With PBE, we obtain for Ti4NbN5 (C2/m) (under biaxial strain of +0.75% in the (100) plane) a density of states within about 0.2 eV of the Fermi level of 0.441 states/eV per atom, an energy relative to the unstrained cell of 1.539 meV/atom and a mean in-plane stress, positive in tension of 3.989 GPa.
Calculations on TiHfMoSi6 (P2) with r²SCAN yield a density of states within about 0.2 eV of the Fermi level of 0.248 states/eV per atom.
With MACE-MPA-0 (machine-learned potential), we obtain for Ru4SnSi3 (R3) a shear modulus (Hill average) of 92.13 GPa, a Young's modulus (Hill average) of 232.7 GPa, an elastic constant C11 of 321.5 GPa, an elastic constant C12 of 118.3 GPa, an elastic constant C13 of 84.88 GPa and an elastic constant C33 of 264.9 GPa.
With PBEsol, we obtain for Hf2GeSiO8 (I-4) (remark: doubtful) a hole mass (harmonic mean over directions) of 1.421 m_e.
Calculations on β-CuCl with PBE yield a calculated band gap of 0.70 eV. Experiment gives CuCl (F-43m) a band gap of 3.4 eV.
Calculations on ZnGaAlSe4 (I-4) (P = 2 GPa) with PET-OMat-S+D3(BJ) (machine-learned potential) yield a volume of 22.7 Å³ per atom.
With LDA, we obtain for β-Ta2N a density of states within about 0.2 eV of the Fermi level of 0.350 states/eV per atom.
Calculations on Ba2ZnBi2 (Ibam) (under biaxial strain of -3% in the (010) plane) with PBE yield an energy relative to the unstrained cell of 15.39 meV/atom and a mean in-plane stress, positive in tension of -2.252 GPa.
Calculations on MoFe2Al (I4/mmm) (under biaxial strain of +2.25% in the (001) plane) with r²SCAN yield a density of states within about 0.4 eV of the Fermi level of 0.546 states/eV per atom and a largest spin moment on one atom of 2.020 μB.
Calculations on InAuSb2 (P3m1) with PBEsol yield a density of 7.427 g/cm³, a mean distance to the nearest neighbour of 2.693 Å, a lattice constant a of 4.295 Å, a lattice constant c of 7.773 Å and a mean distance from the Au site to its 4 nearest neighbours of 2.667 Å.
Calculations on Cs2Pb2Cl3Br3 (P4mm) (at 0.5 GPa) with PBEsol+D3(BJ) yield a calculated smallest direct gap of 1.847 eV. When CsPbBr1.5Cl1.5 (alloy, Pnma) at ambient pressure is measured, the band gap is 2.72 eV.
Calculations on Ge3Si2 (R-3m) (under biaxial strain of -1.2% in the (0001) plane) with PBEsol yield a strain normal to the (0001) plane of 0.491 %.
With LDA, we obtain for Sc3Si2N3O4 (I-4m2) a calculated band gap of 1.37 eV.
Calculations on Ni2Cu2N (P4/mmm) (-0.8% uniaxial strain along [110]) with PBE yield a net moment of 0.08 μB per atom.
With PBE, we obtain for ScInO3 (R32) (-3% biaxial strain in the (0001) plane) a strain normal to the (0001) plane of 2.981 %.
Calculations on NbMo2 (I4/mmm) with PBE yield a lowest optical phonon at the zone centre (negative if imaginary) of 188.6 cm⁻¹.